Calculated properties

According to MS2, LaCoH6 (lanthanum cobalt hydride) (space group #166) ((0001)-plane biaxial strain: -0.5%) has an atomic volume of 8 A^3/atom. At the TM level, CaGeIn4S8 (space group #160) (remark: doubtful: it includes the strain energy of another functional's geometry) shows a formation energy per atom of -0.8 eV per atom. At the DFT (r2SCAN) level, Ag5BrI4 (space group #139) ((110)-plane biaxial strain: -1%) shows an average high-frequency dielectric constant of 6.244 and a directionally averaged long-wavelength refractive index of 2.499. At the DFT-PBEsol level, SrPb3Se4 (strontium lead selenide) (space group #65) shows a computed lowest direct bandgap of 0.581 eV. At the DFT (r2SCAN) level, AgBa2CuF2Te2 (space group #115) (P = 2 GPa) (remark: without LO-TO splitting) shows a top zone-centre optical mode of 255 cm⁻¹. According to rVV10, HP1-silicon(IV) sulfide (+2.4% [010] uniaxial strain) (remark: without LO-TO splitting) has a top zone-centre optical mode of 567 cm⁻¹. In the lab, unstrained SiS2 (bulk chain structure of edge-sharing tetrahedra, Ibam) shows a highest zone-centre phonon of 630 cm⁻¹ (Raman). At the DFT (r2SCAN) level, CdMgSSe (space group #1) shows a formation energy per atom of -1.1 eV per atom. According to DFT-PBEsol, Pb2Ti3O8 (lead titanium oxide) (space group #12) ((010)-plane biaxial strain: +1.5%) has a strain energy per atom of 2.788 meV per atom and an average in-plane normal stress (+ tensile, − compressive) of 2.129 GPa. At the TASK level, N2SeTi2 (space group #164) (fixed Hf2N2Se cell) shows a mean density of states in a window of roughly ±0.2 eV centred on EF of 0.165 states/eV per atom. At the DFT-PBEsol level, GeIrPtSi (space group #31) shows an electron-phonon resistivity at 300 K of 23 μΩ·cm. According to MS1, Zr3Pd4P4 (zirconium palladium phosphide) (space group #121) has a formation energy per atom of -0.8 eV per atom. According to DFT-PBEsol, ThSi2-type yttrium disilicide has a phonon-limited basal-plane resistivity at 300 K of 32.98 μΩ·cm, a ρc (phonon-limited, 300 K) of 19.76 μΩ·cm, a λ of 0.721 and an electron MFP at 300 K of 4.943 nm. Measurements on YSi2 (phase not stated) find a resistivity of 69 μΩ cm (298 K).